First-principles data

According to PET-OMAD-S (machine-learned potential), PdTa5 in C2/m, No. 12 has a bulk modulus B of 194 GPa.

At the SevenNet-l3i5 (machine-learned potential) level, NaRhF6 in R-3 shows a bulk modulus B of 9 GPa.

At the PBEsol+SOC level, RhTa in Cmmm, No. 65 (remark: doubtful: the average over energy may be far from the value at the Fermi level itself, and can even change the other way) shows a density of states N(E) averaged over approximately EF ± 0.2 eV of 0.829 states/eV per atom.

According to DFT (PBEsol), MnFeSn in Pnma (-3.6% biaxial strain in the (001) plane, other dimensions held) has a calculated bandgap of 0.0 eV.

At the MS-B86bl level, PtCo2Ni9 in P4/mmm (at 4 GPa) shows an atomic volume of 11 Å^3/atom.

At the DFT-LDA level, BaPdS2 in Cmcm, No. 63 (-3% equibiaxial strain in (001), other strain components zero) shows an average electron effective mass of 0.53 m_0.

At the PBEsol+D3(BJ) level, NaAlTe2 in P-3m1 shows a Debye temperature from elastic constants of 259.1 K.

At the HSE06 hybrid DFT level, MgRu4Ti3 in R-3m, No. 166 ((0001) plane strained biaxially by -1%) shows an atomic volume of 14 Å^3/atom.

According to r2SCAN meta-GGA, WRu3CoSi5 in P4mm (+2.4% biaxial strain in the (001) plane) has a unit cell dimension a of 2.981 Å, a c-axis lattice parameter of 14.27 Å, a density of 8.987 g/cm^3, a mean nearest-neighbour (NN) spacing of 2.529 Å, a shortest bond length from Ru to its first coordination sphere of 2.536 Å and a maximum first-shell bond length around ruthenium of 3.006 Å.

At the LDA+U level, FeLa2LiO6 in R-3, No. 148 (uniaxial [0001] strain of +1.5%) (remark: not the ground state) shows a largest on-site spin moment of 2.526 μ_B, a strain energy Es of 1.696 meV atom⁻¹ and a uniaxial stress (tension positive) of 3.381 GPa.

According to r2SCAN meta-GGA, AsS5Sc3Y3 in Cm, No. 8 has a formation enthalpy of -2.1 eV/atom.

According to r2SCAN meta-GGA, Ag3Sr in R-3m, No. 166 has an atomic volume of 25 Å^3/atom.

According to v2-sregTM, MoP in P-6m2 (+2.4% shear strain between [11-20] and [0001]) has a calculated bandgap of 0.0 eV. Experiment gives unstrained MoP (P-6m2) a band gap of 0 eV (a metal, no gap).

At the r2SCAN meta-GGA level, Ba3O9Ti2Zr in Cmmm, No. 65 (under 6 GPa) shows a calculated bandgap of 2.6 eV.

According to AM05, CuPtScTl in F-43m, No. 216 has a calculated bandgap of 0.0 eV.

At the rVV10 level, C8H9BrN2O3 in P-1 shows a formation enthalpy of -0.4 eV/atom.